First-principles data

formula	space group	functional	remark	result	measured
Zn₁₅Ni₁₃Co₂O₃₀(OH)₂	Cm	r2SCAN+U	-	largest atomic magnetic moment 2.59 μB; μ_0M_s 0.00 T; lowest energy among non-FM spin configurations, referenced to FM -4 meV per magnetic atom	-
cubic spinel LiRh₂O₄	-	r²SCAN	-	largest atomic magnetic moment 0.28 μB; μ_0M_s 0.15 T; absolute value of the spin polarization at EF 96 %; lowest energy among non-FM spin configurations, referenced to FM 11 meV per magnetic atom	-
Cs₈Co₃MnW₂Re₂N₁₄	P1	r²SCAN	-	largest atomic magnetic moment 3.42 μB; μ_0M_s 0.00 T; lowest energy among non-FM spin configurations, referenced to FM -94 meV per magnetic atom	-
Rb₄Fe₁₆GeTe₁₉	C2	r²SCAN	-	largest atomic magnetic moment 3.26 μB; μ_0M_s 0.00 T; lowest energy among non-FM spin configurations, referenced to FM -161 meV per magnetic atom	-
FeRuIrGe	P4/nmm	r²SCAN	-	largest atomic magnetic moment 3.36 μB; μ_0M_s 0.96 T; absolute value of the spin polarization at EF 21 %; lowest energy among non-FM spin configurations, referenced to FM 32 meV per magnetic atom	-
CuVO₂(OH)₂	C2/c	r2SCAN+rVV10	-	largest atomic magnetic moment 0.59 μB; μ_0M_s 0.00 T; absolute value of the spin polarization at EF 0.00 %	-
Tb₆Zr₆N₁₁	R3̄m	r²SCAN	4f moments left out; the magnetic order is undecided	largest atomic magnetic moment 0.07 μB; μ_0M_s 0.02 T; absolute value of the spin polarization at EF 8 %	-
TiMnFe4Si2	R-3m	r²SCAN	-	largest atomic magnetic moment 2.84 μB; μ_0M_s 0.40 T; absolute value of the spin polarization at EF 100 %; lowest energy among non-FM spin configurations, referenced to FM 7 meV per magnetic atom	-
NaAg16Hg6TcSi8O32	C2	r²SCAN	the magnetic order is undecided	largest atomic magnetic moment 2.10 μB; μ_0M_s 0.05 T; lowest energy among non-FM spin configurations, referenced to FM 0.0 meV per magnetic atom	-
GdMgZn₂N₁₆H₃₂Cl₈	C2/m	r2SCAN+rVV10	-	largest atomic magnetic moment 7.24 μB; μ_0M_s 0.00 T; lowest energy among non-FM spin configurations, referenced to FM -2 meV per magnetic atom	-
Pb₁₃TcS₁₄	R3̄	r2SCAN+rVV10	the magnetic order is undecided	largest atomic magnetic moment 1.46 μB; μ_0M_s 0.04 T; absolute value of the spin polarization at EF 2 %; lowest energy among non-FM spin configurations, referenced to FM 0.0 meV per magnetic atom	-
W₂Mn₄Si₅	Ibam	r²SCAN	-	largest atomic magnetic moment 2.46 μB; μ_0M_s 0.00 T; absolute value of the spin polarization at EF 0.00 %; lowest energy among non-FM spin configurations, referenced to FM -21 meV per magnetic atom	-
NbMoO₄	I4₁md	r²SCAN	-	largest atomic magnetic moment 0.50 μB; μ_0M_s 0.00 T; absolute value of the spin polarization at EF 0.00 %; lowest energy among non-FM spin configurations, referenced to FM -20 meV per magnetic atom	-
Sr₁₂GeAs₃N₄	Pm	r²SCAN	the magnetic order is undecided	largest atomic magnetic moment 0.17 μB; μ_0M_s 0.01 T; absolute value of the spin polarization at EF 41 %; lowest energy among non-FM spin configurations, referenced to FM 4 meV per magnetic atom	-
Rh₄In₃Bi	Im3̄m	r2SCAN+rVV10	-	largest atomic magnetic moment 0.25 μB; μ_0M_s 0.09 T; absolute value of the spin polarization at EF 18 %; lowest energy among non-FM spin configurations, referenced to FM 5 meV per magnetic atom	-
Rb7Ce3GdMnS12	C2	r2SCAN+rVV10	the magnetic order is undecided	largest atomic magnetic moment 6.98 μB; μ_0M_s 0.21 T; lowest energy among non-FM spin configurations, referenced to FM 0.0 meV per magnetic atom	-
CuZn2O3	Imm2	r²SCAN	-	largest atomic magnetic moment 0.64 μB; μ_0M_s 0.17 T; lowest energy among non-FM spin configurations, referenced to FM 2 meV per magnetic atom	-
CrRhO₃	R3̄	HSE	-	largest atomic magnetic moment 2.43 μB; μ_0M_s 0.00 T; lowest energy among non-FM spin configurations, referenced to FM -22 meV per magnetic atom	-
In₁₁CrW₁₂O₄₈	Fmmm	r2SCAN+U	-	largest atomic magnetic moment 2.51 μB; μ_0M_s 0.20 T; lowest energy among non-FM spin configurations, referenced to FM 2 meV per magnetic atom	-
A-site-ordered perovskite YCu₃V₄O₁₂	-	r²SCAN	-	largest atomic magnetic moment 0.86 μB; μ_0M_s 0.12 T; absolute value of the spin polarization at EF 100 %	-
Mo₂CoAl₃	P6₃/mmc	r²SCAN	the magnetic order is undecided	largest atomic magnetic moment 0.48 μB; μ_0M_s 0.00 T; absolute value of the spin polarization at EF 0.00 %; lowest energy among non-FM spin configurations, referenced to FM -2 meV per magnetic atom	-
Sr₄Ru₃O₁₂	R3̄	r²SCAN	-	largest atomic magnetic moment 1.41 μB; μ_0M_s 0.10 T; absolute value of the spin polarization at EF 100 %; lowest energy among non-FM spin configurations, referenced to FM -89 meV per magnetic atom	-
SrLaCrO₄	I4mm	r2SCAN+U	-	largest atomic magnetic moment 2.32 μB; μ_0M_s 0.00 T; lowest energy among non-FM spin configurations, referenced to FM -86 meV per magnetic atom	SrLaCrO4 (tetragonal K2NiF4-type layered perovskite, I4/mmm): ordered moment = 2.25 μB (single crystal, for Cr, 4 K, single-crystal neutron diffraction)
NiCoTe₄	P2/m	r²SCAN	-	largest atomic magnetic moment 0.64 μB; μ_0M_s 0.00 T; absolute value of the spin polarization at EF 0.00 %; lowest energy among non-FM spin configurations, referenced to FM -12.1 meV per magnetic atom	-
ScTiSi	P6̄2m	r²SCAN	-	largest atomic magnetic moment 0.48 μB; μ_0M_s 0.23 T; absolute value of the spin polarization at EF 37 %; lowest energy among non-FM spin configurations, referenced to FM 5 meV per magnetic atom	-
MnPd₄	I4/m	r²SCAN	-	largest atomic magnetic moment 4.22 μB; μ_0M_s 0.00 T; absolute value of the spin polarization at EF 0.00 %; lowest energy among non-FM spin configurations, referenced to FM -38 meV per magnetic atom	-
Co₁₂Zn₃InN₃	R3m	r²SCAN	-	largest atomic magnetic moment 1.54 μB; μ_0M_s 0.88 T; absolute value of the spin polarization at EF 43 %; lowest energy among non-FM spin configurations, referenced to FM 10 meV per magnetic atom	-
Y₄V₃SiO₁₆	C222	r2SCAN+U	the magnetic order is undecided	largest atomic magnetic moment 0.18 μB; μ_0M_s 0.04 T; absolute value of the spin polarization at EF 99 %; lowest energy among non-FM spin configurations, referenced to FM -1 meV per magnetic atom	-
Na₂CaLa₂V₃O₁₃	P2₁/m	r2SCAN+U	the magnetic order is undecided	largest atomic magnetic moment 0.85 μB; μ_0M_s 0.04 T; lowest energy among non-FM spin configurations, referenced to FM 0.0 meV per magnetic atom	-
barium iron tantalate (Ba₂FeTaO₆)	Fm3̄m	r2SCAN+U	-	largest atomic magnetic moment 4.05 μB; μ_0M_s 0.00 T; lowest energy among non-FM spin configurations, referenced to FM -22 meV per magnetic atom	-
Ba₅La₃Sb₆	P2₁	r2SCAN+rVV10	the magnetic order is undecided	largest atomic magnetic moment 0.15 μB; μ_0M_s 0.02 T; absolute value of the spin polarization at EF 59 %	-
Y2FeOs3Si4	P-4m2	r²SCAN	-	largest atomic magnetic moment 1.76 μB; μ_0M_s 0.00 T; absolute value of the spin polarization at EF 0.00 %; lowest energy among non-FM spin configurations, referenced to FM -15 meV per magnetic atom	-